monoclinic CaTlSbBr$_{2}$Cl$_{4}$ (C2, #5) by LDA => hole mass (harmonic mean over directions) 1.546 m_e
orthorhombic GeSi$_{4}$ (Imma, #74) by r2SCAN => lattice constant a 3.876 Å, lattice constant b 3.878 Å, lattice constant c 27.41 Å, density 2.982 g/cm³, mean distance to the nearest neighbour 2.367 Å
orthorhombic Y$_{2}$PdGe (Amm2, #38) by SCAN => energy of formation -1.03 eV per atom
rhombohedral NaLuSb$_{2}$O$_{6}$ (R3, #146) by r2SCAN+D3(BJ)-ATM => hole mass (harmonic mean over directions) 1.672 m_e
tetragonal SrSiN$_{2}$ (I-42d, #122) by PBEsol => bulk modulus 139 GPa
tetragonal AgAuIn$_{2}$ (P4/mmm, #123), at 10 GPa by HSE06 => calculated band gap 0.00 eV
tetragonal Ag$_{2}$InGaSe$_{4}$ (I-42m, #121) by TASK => calculated smallest direct gap 0.894 eV [measured: AgGa0.5In0.5Se2 (alloy, I-42d): band gap 1.4 eV (optical transmission edge)]
cubic MnRu$_{2}$As (Fm-3m, #225) by PBEsol => density of states within about 0.2 eV of the Fermi level 0.615 states/eV per atom, mean Fermi velocity 3.219 10⁵ m/s, spin polarisation near the Fermi level 92.11 %, shear modulus (Hill average) 101.6 GPa, Young's modulus (Hill average) 267.7 GPa, elastic constant C11 363.6 GPa
epsilon-Bi2O3 (Pccn), -1.5% biaxial strain in the (100) plane by r2SCAN (remark: doubtful: two programs disagree under PBEsol) => lattice constant a 5.211 Å [measured: Bi2O3 (Pccn): a = 4.955, b = 12.73, c = 5.585 Å (293 K, diffraction, on the paper's own axes)]
tetragonal Sr$_{2}$Pt$_{2}$InSi (P4mm, #99) by rev-vdW-DF2 => density of states within about 0.2 eV of the Fermi level 0.662 states/eV per atom
RuPt2Au (P4/mmm) by optPBE-vdW => calculated band gap 0.00 eV
monoclinic Al$_{3}$P$_{2}$Sb (Cm, #8), on the lattice of Ga3P2Sb by HSE06 => calculated smallest direct gap 1.482 eV